formula	space group	system	experimental value	method	remark	result
paraelectric LN	R3̄c	-	-	mBJ	-	hole eff. mass (directional harmonic avg.) 2.286 mₑ
BaNi2GeAs	C2/m	+2% uniaxial strain along [010]	-	DFT-PBEsol	-	computed band-gap energy 0.00 eV
PbGe₃	P3m1	-	-	LAK	-	density of states within about 0.2 eV of the Fermi energy 0.114 states/eV per atom
B2 AuZn	-	-	bulk modulus = 138.4 GPa (single crystal, from measured elastic constants)	DFT (LDA)	-	bulk modulus B 160 GPa
β-silicon nitride	-	-	Si3N4 (amorphous): electron mass = 0.5 m_e (film, approximate value)	DFT-PBEsol	-	electron effective mass 0.50 mₑ
SiO2	I41/amd	-	-	BKS (force field)	doubtful	structural energy difference relative to the I4̄2d form -174.3 meV/atom
tetragonal yttrium oxychloride	P4/nmm	+3% biaxial strain in (001), no Poisson relaxation	-	HSE06@PBE	-	computed band-gap energy 6.72 eV
RuWO₅	Amm2	(100) in-plane biaxial strain of +1.5%	-	DFT-PBEsol	-	volume 13.1 Å³ per atom
Ho₂Mn₉B₄C₂	P6/mmm	-	-	DFT-PBE	-	volume 11.8 Å³ per atom
Ga₆Se₅S	Cm	-	-	MACE-MPA-0+D3(BJ) (machine-learned potential)	-	Voigt–Reuss–Hill shear modulus 21.77 GPa; E_VRH 54.73 GPa; Poisson's ratio ν_H in the Hill approximation 0.257
orthorhombic cobalt diantimonide	-	-	CoSb2 (P21/c): density = 8.34 g/cm³ (300 K)	DFT-PBEsol	-	cell parameter a 5.554 Å; unit-cell parameter b 6.334 Å; lattice parameter c 3.346 Å; mass per unit volume 8.534 g/cm3; mean nearest-neighbor separation 2.519 Å
Ba₂ZrPbO₆	P4/mmm	-	-	vdW-DF-C09	-	ΔE_f -2.81 eV per atom
strontium disilicide (SrSi₂)	P4₁32	(001) in-plane biaxial strain of +0.75%	-	DFT-PBEsol	-	elastic strain energy 0.532 meV/atom; average in-plane stress (σ_xx + σ_yy)/2 (tensile > 0) 0.583 GPa
Ti₂AuCuSi₄	P4̄m2	-	-	DFT-PBEsol	-	density of states within about 0.2 eV of the Fermi energy 0.472 states/eV per atom
KBiTe₂	R3̄m	(0001) in-plane biaxial strain of +1.6%	-	DFT (r2SCAN)	-	computed band-gap energy 1.29 eV
CdGe₂I₆	P3̄m1	(0001) in-plane biaxial strain of +3%	-	DFT (LDA)	-	volume 34.5 Å³ per atom
TaNbS₄	P3̄m1	-	-	r2SCAN+D3(BJ)	doubtful	density of states within about 0.4 eV of the Fermi energy 0.623 states/eV per atom
Ti₂N₂O	Cmc2₁	[100]–[001] shear strain: +3.6%	-	DFT-PBE	-	computed minimum vertical band gap 2.155 eV
Ba₂LaNbO₆	C2/m	(001) in-plane biaxial strain of -2.4%	-	DFT-PBEsol	-	hole eff. mass (directional harmonic avg.) 2.267 mₑ; elastic strain energy 9.928 meV/atom; average in-plane stress (σ_xx + σ_yy)/2 (tensile > 0) -4.257 GPa
W2Se3O	-	sheet	-	PET-OMAD-S (machine-learned potential)	without LO-TO splitting	highest-frequency Γ mode without LO–TO splitting 539 1/cm
Li₆Mn₂O₇	C2/m	-	-	PBE+U	-	cell parameter a 9.746 Å; unit-cell parameter b 5.769 Å; lattice parameter c 5.027 Å; lattice angle β of the conventional cell 111.4 deg
GeSi₂	I4̄m2	+1% biaxial strain in (001), no Poisson relaxation	-	DFT (LDA)	-	lowest optical-branch frequency at the BZ center (negative for an imaginary mode) 96.24 1/cm
Sn₃Si₅	P4̄3m	-	-	DFT (r2SCAN)	-	volume 25.2 Å³ per atom
Fe2Pd3Ag3	P4mm	-	-	DFT-PBE	-	mass per unit volume 9.981 g/cm3; mean nearest-neighbor separation 2.736 Å; cell parameter a 3.993 Å; lattice parameter c 7.874 Å; mean radius of the first coordination shell around the palladium site 2.761 Å
yttrium tantalate (YTaO₄)	P4̄m2	at a pressure of 4 GPa	-	DFT-PBEsol	-	dilatation ΔV/V -2.031 %
boron nitride (BN)	P6̄m2	-	BN (hexagonal layered, P63/mmc): smallest direct gap = 6.36 eV (film, 300 K, photocurrent excitation spectroscopy)	GW (G0W0@PBE)	-	computed minimum vertical band gap 5.862 eV
ReSSe	-	nanosheet	-	SCAN	-	density of states within about 0.2 eV of the Fermi energy 0.870 states/eV per atom
Cd₅HgTe₆	C2/m	at a pressure of 4 GPa	-	DFT-PBE	-	distance from Te to its farthest first-shell neighbor 3.034 Å; dilatation ΔV/V -10.28 %
HfO2	P42/nmc	-	HfO2 (PbCl2 type, Pnma): bulk modulus = 340 GPa	DFT-PBE	-	bulk modulus B 180 GPa
PdCu₃InBi	P6̄m2	-	-	DFT (LDA)	-	density of states within about 0.2 eV of the Fermi energy 0.320 states/eV per atom
MgSnSiO₅	Amm2	+0.8% strain applied along the [001] axis	-	DFT-PBE	-	computed minimum vertical band gap 2.433 eV
yttria (Y₂O₃)	R3̄c	-	Y2O3 (bcc, Ia-3): density = 5.03 g/cm³	DFT-PBE	-	cell parameter a 5.804 Å; lattice parameter c 15.19 Å; mass per unit volume 5.078 g/cm3; mean nearest-neighbor separation 2.244 Å; shortest bond length from O to its first coordination sphere 2.244 Å; distance from O to its farthest first-shell neighbor 2.365 Å